Sr2BiI (R-3m) was studied in GGA-PBEsol, where its formation enthalpy equals -1.33 eV atom⁻¹.
GaAlNP (P3m1) (+3% uniaxial strain along [0001]) was studied in SCAN+rVV10, where its energy difference ΔE with respect to the unstrained lattice equals 11.69 meV atom⁻¹ and its uniaxial tensile stress (negative in compression) equals 7.693 GPa.
Within vdW-DF, La4RuIr (Cmmm) is found to have a formation enthalpy of -0.49 eV atom⁻¹.
W2CoB2 (Immm) was studied in GGA-PBEsol (remark: without LO-TO splitting), where its highest optical phonon frequency at Γ equals 653 cm⁻¹.
Within LDA+U, geikielite (magnesium titanium trioxide) (R-3) is found to have a calculated energy gap of 4.02 eV. Experiment gives MgTiO3 (R-3) a band gap of 3.7 eV (298 K).
Rb2K3NaO2Te (Pmm2) was studied in r2SCAN meta-GGA, where its formation enthalpy equals -1.16 eV atom⁻¹.
Within GGA-PBEsol, scheelite-type scandium orthovanadate (I4_1/a) (-0.75% biaxial strain in the (001) plane) is found to have an average volume per atom of 10.2 A^3/atom. In experiments on unstrained ScVO4 (I41/amd), the volume is 11.72 Å³/atom (diffraction).
Within PET-MAD-S 1.6+D3(BJ) (machine-learned potential), HfS2Br2 (P-1) is found to have an average volume per atom of 25.8 A^3/atom.
Within rVV10, CdBiSbF8 (Cm) (on the lattice of MgBiSbF8) is found to have a softest optical mode frequency at q = 0 (negative if unstable) of 42.35 cm⁻¹.
Within PBEsol+SOC, La2Mn2O3Te2 (I4/mmm) (-2.4% biaxial strain in the (100) plane) is found to have a magnetic moment of 0.00 Bohr magnetons per atom.
Within GGA-PBEsol, β-cobalt monoaluminide (+3% biaxial strain in the (111) plane) is found to have an average volume per atom of 11.8 A^3/atom.
ordered Sr0.5Ba0.5O2 (C2) (on the lattice of SrCaO4) was studied in HSE06+BSE, where its binding energy of the first direct exciton equals 1.016 eV and its real part of the complex refractive index at 589 nm with excitonic effects equals 1.928.
CdZn2S3 (Cc) (at 4 GPa) was studied in DFT-LDA, where its calculated lowest direct bandgap equals 2.009 eV.
Within MS0, MnNiPtAl (F-43m) is found to have a magnetic moment of 1.26 Bohr magnetons per atom.
Within GGA-PBEsol, post-aragonite strontium carbonate (Pmmn) is found to have an average volume per atom of 11.5 A^3/atom. In experiments on SrCO3 (Pnma), the volume is 12.84 Å³/atom (diffraction).
ZrIn3 (Fmmm) was studied in rev-vdW-DF2, where its density of states N(E) averaged over approximately EF ± 0.4 eV equals 0.402 states/eV per atom.